Simulation summary

* PrIr2B2 in Fddd: DFT (r2SCAN) (remark: 4f levels left out) theoretical band gap with SOC 0.00 eV
* tetragonal ScIr4Zn8 in I4/mmm, No. 139: DFT (r2SCAN) theoretical band gap with SOC 0.00 eV
* monoclinic Ni2PdPt2 in C2/m, No. 12: DFT (r2SCAN) theoretical band gap with SOC 0.00 eV
* hexagonal Mn2Sn in P6_3/mmc, No. 194: DFT (r2SCAN) theoretical band gap with SOC 0.00 eV
* hexagonal LaPdBi in P6_3/mmc, No. 194: hybrid DFT (HSE06) theoretical band gap with SOC 0.00 eV [expt.: LaPdBi (F-43m): band gap 0.05 eV (polycrystal, thermal activation of resistivity above room temperature)]
* monoclinic Sr3Ag4Sn2 in C2/m, No. 12: DFT (r2SCAN) theoretical band gap with SOC 0.00 eV
* tetragonal BaGa2Sn2 in I4/mmm, No. 139: DFT (r2SCAN) theoretical band gap with SOC 0.00 eV
* tetragonal YPt2O4 in I4_1/a, No. 88: hybrid DFT (HSE06) theoretical band gap with SOC 0.00 eV
* rhombohedral Pb2SbAt in R-3m, No. 166: hybrid DFT (HSE06) theoretical band gap with SOC 0.00 eV
* rhombohedral BiMgNi2O6 in R3, No. 146: r2SCAN+U theoretical band gap with SOC 0.00 eV
* CuAg4Au4 in I4/mmm: DFT (r2SCAN) theoretical band gap with SOC 0.00 eV
* monoclinic Ca2Au3Si in Cm, No. 8: DFT (r2SCAN) theoretical band gap with SOC 0.00 eV
* monoclinic Zr2Pd3Au2 in C2/m, No. 12: DFT (r2SCAN) theoretical band gap with SOC 0.00 eV
* orthorhombic CaNiSn4 in Cmcm, No. 63: DFT (r2SCAN) theoretical band gap with SOC 0.00 eV
* triclinic W2Al3Ge in P1, No. 1: DFT (r2SCAN) theoretical band gap with SOC 0.00 eV
* monoclinic Na3Pb2NpSe6 in C2/m, No. 12: r2SCAN+rVV10 theoretical band gap with SOC 0.00 eV